DFT results

We ran MGGAC on NdCu2BiO2Se2 (#99) and found that its net magnetic moment μ is 0.4 μB per atom. Experiment gives La2Si2O7 (P-1) at ambient pressure a volume of 13.17 Å³/atom (diffraction). We ran rSCAN on La2Si2O7 (C2/m) (at 10 GPa) and found that its V/N is 13 Å^3/atom. When C2H6Br2SSe (P21/c) (at 1 GPa) is calculated with r2SCAN+D3(BJ), the wavenumber of the lowest-lying optical phonon at the Brillouin zone centre (negative if imaginary) is 19.11 1/cm. We ran DFT (PBEsol) on InScN2 (#164) (ordered, space group P-3m1, 25% unlike pairs) and found that its V/N is 14 Å^3/atom. We ran vdW-DF-cx on Lu3PBi2 (#164) and found that its density of electronic states g(E) within roughly 0.2 eV on either side of the Fermi level is 0.225 states/eV per atom. When Co2Ir6Ni (#69) is calculated with DFT (r2SCAN), the density ρ is 18.58 g/cm^3, the average nearest-neighbor distance ⟨dNN⟩ is 2.604 Å, the lattice parameter along the a axis is 3.796 Å, the length of lattice vector b is 10.98 Å, the c-axis length is 11.41 Å and the average distance from the Ir site to its 12 nearest neighbors is 2.663 Å. When VS2H (#160) (uniaxially strained by +1% along [1-100]) is calculated with GW (G0W0 from HSE06), the calculated lowest direct bandgap is 3.018 eV. When Rb2TeCl4I2 (#87) is calculated with DFT (r2SCAN), the elastic-constant Debye temperature TD is 115.5 K. When Sn5STe4 (#44) (pressurized to 6 GPa) is calculated with hybrid DFT (HSE06), the calculated band gap is 0.0 eV. We ran optPBE-vdW on FeNiCu2 (#99) and found that its V/N is 12 Å^3/atom. We ran DFT (PBEsol) on RbCaSbCl6 (#149) and found that its ΔEf is -1.7 eV/atom. Experiment gives unstrained UIr3B2 (phase not stated) a band gap of 0 eV (a metal, no gap). We ran hybrid DFT (HSE06) on UIr3B2 (P6/mmm) (+1.5% uniaxial strain along [0001]) and found that its calculated band gap is 0.0 eV. We ran DFT (r2SCAN) on CoIn8 (#189) (under biaxial strain of +1.5% in the (0001) plane, other dimensions fixed) and found that its density of electronic states g(E) within roughly 0.2 eV on either side of the Fermi level is 0.444 states/eV per atom and its average in-plane stress (tensile positive) is 1.540 GPa. Experiment gives unstrained InGaP2 (alloy, F-43m) a band gap of 1.9 eV (295 K). When CuAu-ordered InGaP2 ((001) in-plane biaxial strain of +1.2%) is calculated with PBE0@PBE, the calculated lowest direct bandgap is 2.365 eV. We ran DFT (PBEsol) on MnNiN2 (#122) and found that its V/N is 10 Å^3/atom. When BAl6As6Sb (#160) is calculated with hybrid DFT (HSE06), the calculated band gap is 0.0 eV.